Simulation summary

Experiment gives unstrained CuAu (P4/mmm) a volume of 14.39 Å³/atom (diffraction). With EAM (force field), we obtain for L10 CuAu (P4/mmm, No. 123) (uniaxial [001] strain of -1.6%) a mean atomic volume of 14.4 A^3/atom. With PBEsol, we obtain for In2CuAuO4 (P-6m2, No. 187) (remark: doubtful: the gap is so narrow that the bands may be crossed or inverted) a calculated VBM–CBM gap of 0.03 eV. Calculations on In3AlGaBAs6 (Cm, No. 8) with HSE06 yield a heat of formation of -0.24 eV atom⁻¹. With r2SCAN, we obtain for MgNb2S6 (C2/m) (remark: without LO-TO splitting) a highest Γ-point phonon frequency of 500 cm-1. In experiments on GaNi2Ti (Fm-3m), the volume is 12.71 Å³/atom (diffraction). Calculations on GaNi2Ti (P4/mmm, No. 123) with PET-OMat-S (machine-learned potential) yield a mean atomic volume of 13.0 A^3/atom. Calculations on Mg2CaP2 (P-3m1, No. 164) (uniaxial [0001] strain of -3.6%) with PET-OMat-S (machine-learned potential) yield a lowest optical-branch frequency at the BZ center (negative for an imaginary mode) of 163.4 cm-1, a κ_l,avg (300 K) of 7.582 W/m-K, a κ_ph(300 K) perpendicular to the c axis of 7.591 W/m-K, a phonon thermal conductivity along the c-axis at 300 K of 7.564 W/m-K and an average lattice thermal conductivity of the isotopically pure crystal at 300 K of 7.743 W/m-K. Calculations on ordered Mg0.25Zn0.75O (P-4m2, No. 115) (+2% biaxial strain parallel to (001)) with r2SCAN yield an energy difference ΔE with respect to the unstrained lattice of 2.840 meV atom⁻¹ and an average in-plane stress (tensile positive) of 1.899 GPa. With r2SCAN, we obtain for NbB4 (C2/m, No. 12) a length of lattice vector a of 5.947 Å, a unit-cell parameter b of 5.881 Å, a c lattice constant of 3.028 Å, a crystallographic density D_x of 4.960 g/cm^3, a nearest-neighbor distance averaged over all atoms of 1.905 Å and an average bond length from Nb to its 12 closest atoms of 2.340 Å. With r2SCAN, we obtain for Ga2InBSb4 (Pm, No. 6) a length of lattice vector a of 7.407 Å, a unit-cell parameter b of 4.238 Å, a c lattice constant of 7.466 Å, a crystallographic density D_x of 5.677 g/cm^3, a nearest-neighbor distance averaged over all atoms of 2.506 Å and a β angle of the conventional unit cell of 110.2 deg. With r2SCAN, we obtain for Sc2ZnGa (P4/mmm) a mean atomic volume of 18.5 A^3/atom. With LDA, we obtain for TlCs2Cl3 (Immm, No. 71) an electron band mass of 0.61 m_0. With DD-RSH-CAM+SOC, we obtain for SnGaAgO4 (I-4, No. 82) (in the unit cell of AgScSnO4) a calculated VBM–CBM gap of 3.97 eV. With r2SCAN, we obtain for TiAgZn (P-6m2) (on the lattice of HfAgZn) a lowest optical-branch frequency at the BZ center (negative for an imaginary mode) of 66.01 cm-1. Calculations on Au2PtTi (Cmcm, No. 63) with SOGGA11 yield a calculated VBM–CBM gap of 0.00 eV. With LDA, we obtain for Ba3SSe2 (Immm, No. 71) a mean atomic volume of 33.3 A^3/atom. With LAK, we obtain for In2AuAgZr8 (C2/m, No. 12) (remark: doubtful: it includes the strain energy of another functional's geometry) a mixing enthalpy with respect to Cmmm Zr4AgIn and Cmmm Zr4AuIn of 0.993 meV atom⁻¹. Calculations on Mo4Ti2Nb3 (P-3m1, No. 164) with MACE-MPA-0 (machine-learned potential) yield a mean atomic volume of 16.7 A^3/atom. With r²SCAN+SOC, we obtain for SnV2 (I4/mmm, No. 139) (+2% biaxial strain parallel to (100)) an electronic density of states near the Fermi level (within about 0.2 eV) of 0.612 states/eV per atom, a Fermi velocity averaged over the Fermi surface of 3.445 10⁵ m/s, an energy difference ΔE with respect to the unstrained lattice of 8.855 meV atom⁻¹ and an average in-plane stress (tensile positive) of 4.571 GPa. With SG4, we obtain for CuPdSrGe2 (I-4m2, No. 119) (P = 4 GPa) a mean atomic volume of 18.0 A^3/atom. With HSE06, we obtain for GaScAg (P63/mmc, No. 194) a calculated VBM–CBM gap of 0.00 eV. Calculations on Zr3B4 (Immm, No. 71) (in the unit cell of Nb3B4) with HSE06 (remark: without LO-TO splitting) yield a highest Γ-point phonon frequency of 879 cm-1. Calculations on Fe3Ga2Al (P4/mmm) with PET-OMat-S (machine-learned potential) yield a heat of formation of -0.14 eV atom⁻¹. Calculations on SnZnAg2 (Cmmm, No. 65) with r2SCAN yield a heat of formation of 0.15 eV atom⁻¹. With HSE06, we obtain for Cs5FrH2F4 (C2/m, No. 12) a calculated VBM–CBM gap of 4.13 eV. With r²SCAN+D3(BJ), we obtain for Ga2SiSe (I-42d, No. 122) a hole eff. mass (directional harmonic avg.) of 0.206 m_0. Calculations on LiBa2AgSb2 (P-6m2) with PBEsol yield an electron band mass of 0.30 m_0. With r2SCAN, we obtain for Ca2SrAs2 (P-3m1, No. 164) an electron band mass of 0.71 m_0. With PET-OMAD-S (machine-learned potential), we obtain for greenockite (CdS) (uniaxial [0001] strain of +2%) an energy difference ΔE with respect to the unstrained lattice of 1.980 meV atom⁻¹ and a uniaxial stress (tension positive) of 1.328 GPa. With PBEsol, we obtain for Sb2Te3 (I41md, No. 109) (in the unit cell of In2Te3) a lowest optical-branch frequency at the BZ center (negative for an imaginary mode) of -53.93 cm-1. Calculations on BeCN2 (I-4m2, No. 119) with PBEsol yield an electron band mass of 0.75 m_0. Calculations on TiTa2Si3C6 (P3m1, No. 156) (+3.6% shear, axes [0001] and [11-20]) with HSE06 (remark: doubtful: the cell isn't fully relaxed) yield a calculated VBM–CBM gap of 0.00 eV. With PBEsol, we obtain for zincblende BeS (+1% biaxial strain parallel to (110)) a lowest optical-branch frequency at the BZ center (negative for an imaginary mode) of 556.6 cm-1, a κ_l,avg (300 K) of 161.3 W/m-K and an average lattice thermal conductivity of the isotopically pure crystal at 300 K of 175.5 W/m-K.